First-principles data

1. rocksaline MgMoN2, uniaxial [0001] strain of -2%: r2SCAN length of lattice vector a 2.919 Å, unit cell dimension c 10.31 Å, calculated density 6.475 g cm⁻³, average nearest-neighbor distance 2.118 Å, shortest Mg nearest-neighbour distance 2.128 Å, maximum distance from Mg to its first-shell neighbors 2.128 Å [observed: unstrained MgMoN2 (P63/mmc): a = 2.924 Å (powder XRD)]